Q: What does PBE+D3(BJ) give for a 2D form of Ni₂STe (R3m) (layer count 1)?
A: The DOS within ~0.2 eV of E_F is 0.644 states/eV per atom.

Task: estimate the HSE result for neutral antisite Hf on the Zr sublattice in HfZrO₃S (Pmm2) (24 atoms/cell).
Answer: calculated largest eigenvalue gap in the neighborhood of the Fermi level 3.138 eV and calculated highest occupied to lowest unoccupied eigenvalue gap 3.138 eV

Task: estimate the HSEsol result for a sheet of BiSbSeTe2.
Answer: calculated band-gap energy 1.1 eV

Task: estimate the optB88-vdW result for a 2D form of NbSnPtSe₆.
Answer: formation enthalpy -0.3 eV atom⁻¹

Task: estimate the GGA-PBEsol result for Bi substituting for Se in MgCdSe2 (I-42d) (1 in 16) (remark: doubtful).
Answer: total spin moment per cell 1.002 μB and highest spin magnetic moment among all atomic sites 0.307 μB

Task: estimate the PBE0@PBE result for a 2D form of In₂SeS (R3m) (2-layer stack) (remark: doubtful).
Answer: conduction band minimum below the vacuum level 4.3 eV

Task: estimate the GGA-PBEsol result for substitutional P on the C site (site 2 of 3) in Mo₆C₅ (C2/m) (sublattice concentration 1/15).
Answer: substitution energy 0.9 eV

Q: What does GGA-PBEsol give for Se substituting for S in SrSO3 (P21/m) (1 in 6)?
A: The substitution energy is 1.6 eV.

Q: What does MACE-MPA-0+D3(BJ) (machine-learned potential) give for Ge₂N₂O (Cmc2₁)?
A: The cell volume per atom is 14 Å³ per atom.
In experiments on Ge2N2O (Cmc21), the volume is 13.68 Å³/atom (diffraction).

Q: What does MACE-MPA-0 (machine-learned potential) give for RhNi₂Al₃ (C2/m)?
A: The cell volume per atom is 13 Å³ per atom.

Task: estimate the GGA-PBE result for BaScAlB2O7 (R3).
Answer: compression modulus 77 GPa

Task: estimate the DFT-LDA result for a neutral K-site vacancy (4-fold site) in K₃TaO₈ (I4̄2m) (24 atoms/cell).
Answer: calculated largest eigenvalue gap in the neighborhood of the Fermi level 3.204 eV and calculated highest occupied to lowest unoccupied eigenvalue gap 0.000 eV

Q: What does r²SCAN give for the α-cristobalite silica (100) surface (P4₁2₁2) (7.6 Å thick layer) (remark: doubtful: it includes the strain energy of another functional's geometry)?
A: The surface formation energy is 0.6 J m⁻².
Experimentally, SiO2 (phase not stated) has a mean surface energy of 0.307 J/m² (silica).

Task: estimate the GGA-PBE result for the (010) surface of RhPtO4 (Cmmm) (12.8 Å film).
Answer: workfunction 6.5 eV

Task: estimate the HSE result for a neutral native As interstitial in In₄AlP₄As (Cm) (30 atoms/cell) (remark: doubtful).
Answer: total spin moment per cell 0.000 μB and highest spin magnetic moment among all atomic sites 0.000 μB

Task: estimate the MACE-MPA-0 (machine-learned potential) result for In₂Sc₃GaN₆ (Cm).
Answer: formation enthalpy -0.9 eV atom⁻¹

Task: estimate the DFT-LDA result for the InGa₄As₃Sb₂ (010) surface (Cm) (6.3 Å thick layer).
Answer: E_vac − E_VBM 4.9 eV

Task: estimate the optB88-vdW result for PdAu (R3̄m) (remark: doubtful).
Answer: DOS within ~0.4 eV of E_F 0.612 states/eV per atom

Q: What does SevenNet-0 (machine-learned potential) give for Li₃AgC₂O₆ (P1)?
A: The cell volume per atom is 12 Å³ per atom.

Q: What does MACE-MPA-0 (machine-learned potential) give for Mg₂Zn₂SiGeS₈ (C2/m)?
A: The formation enthalpy is -0.7 eV atom⁻¹.

Task: estimate the HSE06@PBE result for the 4H-zinc selenide (101̄0) surface (3.4 Å thick layer).
Answer: E_vac − E_VBM 6.5 eV
Experimentally, ZnSe (phase not stated) has an ionisation energy of 6.82 eV (photothreshold).

Q: What does GGA-PBEsol give for the (101) surface of Bi2O2Te (I4/mmm) (3.8 Å film)?
A: The surface formation energy is 0.4 J m⁻².

Task: estimate the SevenNet-l3i5 (machine-learned potential) result for a neutral Ni-site vacancy (site 1 of 4) in MnPt₂Ni₉ (P2/m) (24-atom supercell, elemental reference states).
Answer: formation energy 1.1 eV

Q: What does SCAN give for the (11-20) surface of Cd3Zn2S3Se2 (R3m) (8.1 Å film)?
A: The conduction band minimum below the vacuum level is 4.0 eV.

Q: What does HSE06@PBE give for a 2D form of Al₈Te₄SeS₃ (remark: doubtful)?
A: The conduction band minimum below the vacuum level is 3.5 eV.

Task: estimate the GGA-PBE result for a neutral H interstitial in Mg3Zn5O8 (Pm) (32-atom cell).
Answer: maximum change in position of a host atom 0.444 Å

Task: estimate the GGA-PBE result for the Au₂Cu (0001) surface (P3̄m1) (20.1 Å thick layer).
Answer: DOS within ~0.2 eV of E_F 0.290 states/eV per atom

Task: estimate the HSEsol result for a (001) film of ThGe2 (about 10 Å thick, with Hf for the outermost Th).
Answer: workfunction 4.4 eV

Task: estimate the r2SCAN+rVV10 result for a 2D form of tetragonal iron(II) sulfide (3-layer stack) (remark: doubtful).
Answer: DOS within ~0.2 eV of E_F 0.485 states/eV per atom

Task: estimate the GGA-PBEsol result for Sb substituting for Te in Cd2SeTe (R3m) (under -2.4% of biaxial strain in the (0001) plane ({111} on the underlying cubic axes), 1 in 7) (remark: doubtful).
Answer: length of lattice vector c 22.21 Å

Task: estimate the GGA-PBEsol result for substitutional Sn on the Nb site in ferroelectric lithium niobate (R3c) (sublattice concentration 1/8).
Answer: lattice parameter a 5.142 Å, length of lattice vector c 13.87 Å, mean dopant–neighbour distance over the 6 closest atoms 2.060 Å and ΔV_atom/V_atom 0.716 %

Q: What does GGA-PBEsol give for a 2D form of LuInAsCl?
A: The lattice parameter a is 3.917 Å and the vertical height h between the lowest and highest atoms is 4.894 Å.